Simulation summary

TaGe (space group P63/mmc), at 4 GPa, started as NiAs type
functional: PBE
electronic DOS in a window of about ±0.2 eV centered on the Fermi energy: 0.477 states/eV per atom
mean Fermi velocity ⟨vF⟩: 5.605 10⁵ m/s
ΔH relative to the zinc blende (B3) phase: -1341 meV per atom

rock-salt HfN (space group Fm-3m, no. 225), biaxially strained by +1.2% in the (111) plane
functional: SCAN
electronic DOS in a window of about ±0.2 eV centered on the Fermi energy: 0.294 states/eV per atom
mean Fermi velocity ⟨vF⟩: 11.08 10⁵ m/s

TiNbN2 (space group P4/mmm)
functional: LAK
remark: doubtful: it includes the strain energy of another functional's geometry
E − E(P2/m): 24.14 meV per atom

tetragonal TaAlO4 (space group P-4m2, no. 115)
functional: r²SCAN
average volume per atom: 9.8 Å³/atom
measured: TaAlO4 (C2/m): volume 11.73 Å³/atom (diffraction)

tetragonal Sc2Te2Se (space group I-4m2, no. 119)
functional: SevenNet-0 (machine-learned potential)
remark: without LO-TO splitting
highest optical phonon frequency at Γ: 287 cm-1

rhombohedral GeTiO3 (space group R-3, no. 148)
functional: rev-vdW-DF2
cell parameter a: 5.012 angstrom
length of lattice vector c: 19.53 angstrom
crystal density: 3.951 g/cc
avg. NN distance rNN: 1.923 angstrom

monoclinic VNbO5 (space group Cc, no. 9), +3% strain applied along the [001] axis
functional: PBE
cell parameter a: 12.35 angstrom
b lattice parameter: 4.814 angstrom
length of lattice vector c: 5.756 angstrom
crystal density: 4.475 g/cc
avg. NN distance rNN: 1.779 angstrom
shortest Nb–neighbor distance in the first coordination shell: 1.818 angstrom

AgAl2NbCo8 (space group P3m1)
functional: PBEsol
enthalpy of formation: -0.11 eV atom⁻¹

1T-TaS2 (space group P-3m1), at 2 GPa
functional: LDA
remark: without LO-TO splitting
highest optical phonon frequency at Γ: 392 cm-1
measured: TaS2 (2H, P63/mmc) at ambient pressure: highest zone-centre phonon 400 cm⁻¹ (Raman spectroscopy)

ZrTi3O8 (space group P-4m2), -3% uniaxial strain along [001]
functional: PBE
calculated direct band gap: 2.178 eV

Ir2TlPb2 (space group P-3m1), -1.2% uniaxial strain along [0001]
functional: PBEsol
average volume per atom: 21.3 Å³/atom

AlGa3Sb4 (space group P-43m), -3.6% biaxial strain in the (110) plane, other dimensions held
functional: PBE
calculated direct band gap: 0.353 eV

tetragonal Ru2CaSrO6 (space group I-42m, no. 121), biaxially strained by -1.6% in the (001) plane
functional: PBEsol
calculated energy band gap: 0.00 eV

monoclinic AlNiF5 (space group C2/m, no. 12), biaxially strained by -0.8% in the (001) plane
functional: PBEsol+U
magnetic moment per atom: 0.00 μB per atom

hexagonal Pd6Ge2Si (space group P-6, no. 174)
functional: RPBE
electronic DOS in a window of about ±0.2 eV centered on the Fermi energy: 0.214 states/eV per atom

ThGeS (space group I4/mmm)
functional: PET-MAD-S 1.6 (machine-learned potential)
enthalpy of formation: -1.63 eV atom⁻¹

monoclinic Cu7LiO4 (space group C2/m, no. 12)
functional: AM05
remark: doubtful: it includes the strain energy of another functional's geometry
enthalpy of formation: -0.50 eV atom⁻¹

tetragonal ZrO2 (space group I4_1/amd, no. 141), using the NbO2 cell parameters
functional: PBEsol
calculated energy band gap: 2.94 eV
measured: ZrO2 (phase not stated): band gap 5.8 eV (gate oxide)

monoclinic WNbS4 (space group Cm, no. 8), biaxially strained by +2% in the (100) plane
functional: GFN1-xTB (tight binding)
average volume per atom: 16.9 Å³/atom

K2ClBr (space group R-3m), +0.5% biaxial strain in the (0001) plane
functional: r²SCAN+D3(BJ)
calculated direct band gap: 5.299 eV

tetragonal H (space group I4/mmm, no. 139), +1.2% strain applied along the [001] axis
functional: HSE06
calculated energy band gap: 10.39 eV
measured: unstrained H2 (P63/mmc): band gap 14.5 eV (vacuum-ultraviolet absorption)

hexagonal SnSc2CdO6 (space group P-6m2, no. 187), at 9 GPa
functional: LDA
average volume per atom: 12.0 Å³/atom

monoclinic Mg4CaSrSb4 (space group P2/m, no. 10)
functional: PBEsol
remark: doubtful
cell parameter a: 7.605 angstrom

rhombohedral Zn3MgO4 (space group R3m, no. 160), -2% strain applied along the [1-100] axis
functional: PBEsol
E_strain: 1.732 meV per atom
axial stress under uniaxial loading (tensile positive): -2.145 GPa

trirutile MgSb2O6, biaxially strained by +1.5% in the (001) plane
functional: PBE0@PBE
calculated energy band gap: 3.33 eV
measured: unstrained MgSb2O6 (P42/mnm): band gap 4.05 eV (powder, UV-vis diffuse reflectance)

beta-Si3N4, biaxially strained by +2.4% in the (0001) plane
functional: PBEsol
lowest optical phonon frequency at Γ (imaginary shown as negative): 187.2 cm-1

hexagonal RuLiN (space group P6_3mc, no. 186)
functional: PBE0
calculated energy band gap: 1.30 eV

monoclinic VTi3O8 (space group C2/m, no. 12), +1.5% biaxial strain in (100), no Poisson relaxation
functional: MACE-MPA-0 (machine-learned potential)
E_strain: 7.090 meV per atom
half-trace of the in-plane stress tensor (compression negative): 6.931 GPa

Ga2NBr (space group P-6m2)
functional: HSE06
calculated energy band gap: 1.11 eV

β-quartz SiO2, biaxially strained by -3% in the (0001) plane
functional: PBE
calculated energy band gap: 5.63 eV
measured: unstrained SiO2 (quartz, P3121): band gap 9.0 eV (approximate)

trigonal Al2InSb3 (space group P3m1, no. 156)
functional: r²SCAN
lowest optical phonon frequency at Γ (imaginary shown as negative): 38.35 cm-1

rhombohedral Sn2CdZnO6 (space group R3, no. 146)
functional: PBEsol
average volume per atom: 12.1 Å³/atom